Calculated properties

According to MACE-MPA-0 (machine-learned potential), CoRhCl6 (R-3) (at 3 GPa) has a mean atomic volume of 18.3 Å^3/atom.
At the PET-MAD-S 1.6 (machine-learned potential) level, Cd2Hg4S3Se3 (Cm, no. 8) (under biaxial strain of -2.4% in the (100) plane) shows a mean atomic volume of 27.3 Å^3/atom.
According to rev-vdW-DF2, W4SeTe7 (Pm) (+2.4% uniaxial strain along [100]) has a mean atomic volume of 25.3 Å^3/atom.
According to LAK, HfAlGe (Cmcm, no. 63) (under biaxial strain of +1.5% in the (001) plane) has a mean atomic volume of 18.4 Å^3/atom.
According to r2SCAN meta-GGA, TaCo3 (I4/mmm) has a mean atomic volume of 11.7 Å^3/atom. Measurements on TaCo3 (Pm-3m) find a volume of 12.36 Å³/atom (diffraction).
At the r2SCAN meta-GGA level, Mg4ZnHgAs4 (P3m1, no. 156) (under uniaxial strain of -4.5% in the [0001] direction) shows a mean atomic volume of 20.3 Å^3/atom.
According to r2SCAN meta-GGA, Ta2Cr3Fe (R-3m, no. 166) has a mean atomic volume of 13.6 Å^3/atom.
At the r2SCAN+SOC level, Sr2In6Ge (P-3m1, no. 164) shows a mean atomic volume of 27.6 Å^3/atom.
At the MACE-MPA-0 (machine-learned potential) level, BaAl4O7 (C2/c, no. 15) (under uniaxial strain of +3.6% in the [001] direction) shows a mean atomic volume of 14.6 Å^3/atom.
At the HSE06 hybrid DFT level, NbP2 (C2/m) shows a mean atomic volume of 15.7 Å^3/atom.
According to CHGNet 0.3.0+D3(BJ) (machine-learned potential), C6H10N2O4 (Ibam, no. 72) (P = 1.5 GPa) has a mean atomic volume of 7.4 Å^3/atom. As measured, C6H10N2O4 (Ibam) at ambient pressure has a volume of 8.17 Å³/atom (293 K, diffraction).
At the DFT (PBEsol) level, Au3Ag4Cu2In3 (P3m1, no. 156) shows a mean atomic volume of 17.3 Å^3/atom.
At the WC level, CsMg2Cd2As3 (P-4m2, no. 115) shows a mean atomic volume of 26.6 Å^3/atom.
According to MACE-MPA-0 (machine-learned potential), TiMn2Fe5 (I4/mmm, no. 139) (P = 5 GPa) has a mean atomic volume of 11.1 Å^3/atom.
According to OFR2, U2Zr (P6/mmm) has a mean atomic volume of 20.0 Å^3/atom.
At the rVV10 level, C28H14Cl2N4 (P-1, no. 2) shows a mean atomic volume of 10.6 Å^3/atom. When C28H14Cl2N4 (P-1) is measured, the volume is 11.19 Å³/atom (274 K, diffraction).
According to DFT (PBEsol), NbMoInC (P-3m1, no. 164) has a mean atomic volume of 14.9 Å^3/atom.
According to MACE-MPA-0 (machine-learned potential), CdZn7S8 (P3m1) has a mean atomic volume of 20.9 Å^3/atom.
According to r2SCAN meta-GGA, Fe7Al (I4/mmm, no. 139) (under biaxial strain of +3.6% in the (001) plane) has a mean atomic volume of 12.3 Å^3/atom.
According to r2SCAN meta-GGA, ordered InSb0.2As0.8 (I4/mmm, no. 139) has a mean atomic volume of 24.1 Å^3/atom.
At the vdW-DF-cx level, In2ZrCl6 (P-31m, no. 162) (P = 4.5 GPa) shows a mean atomic volume of 25.3 Å^3/atom.
At the HSE06+D3 level, C5FeO5 (C2/c, no. 15) (P = 3 GPa) shows a mean atomic volume of 13.3 Å^3/atom. Measurements on C5FeO5 (C2/c) at ambient pressure find a volume of 16.01 Å³/atom (diffraction).
According to WC, Co2Al3 (P-3m1, no. 164) has a mean atomic volume of 13.5 Å^3/atom.
At the rev-vdW-DF2 level, carbon dioxide-III (P = 2 GPa) shows a mean atomic volume of 12.4 Å^3/atom. Experimentally, CO2 (Pa-3) at ambient pressure has a volume of 14.82 Å³/atom (150 K, diffraction).
At the DFT (PBEsol) level, La4Bi3Te (Pmmm) shows a mean atomic volume of 34.6 Å^3/atom.
At the optB88-vdW level, AgPbSeF (P4/nmm, no. 129) shows a mean atomic volume of 20.7 Å^3/atom.
According to DFT (PBEsol), Hg2PbBi5 (Cm, no. 8) (under biaxial strain of +0.8% in the (010) plane) has a mean atomic volume of 29.3 Å^3/atom.
At the DFT (PBEsol) level, RhSn (P213) (at 1.5 GPa) shows a mean atomic volume of 16.7 Å^3/atom. When RhSn (P213) at ambient pressure is measured, the volume is 16.90 Å³/atom (diffraction).
At the LDA+SOC level, Li2ThBi2 (P-3m1, no. 164) (P = 1 GPa) shows a mean atomic volume of 26.0 Å^3/atom.
According to DFT (PBEsol), Pb6S2SeTe3 (C2/m, no. 12) (under biaxial strain of +0.75% in the (001) plane) has a mean atomic volume of 30.0 Å^3/atom.
According to DFT (PBEsol), LaNi2Ga (P63/mmc, no. 194) has a mean atomic volume of 17.7 Å^3/atom.
At the EAM (force field) level, TiCo2Al2 (R3m, no. 160) (under uniaxial strain of -3% in the [0001] direction) (remark: doubtful: it relaxed to a cell whose proportions differ from the given one's by over 8%) shows a mean atomic volume of 14.4 Å^3/atom.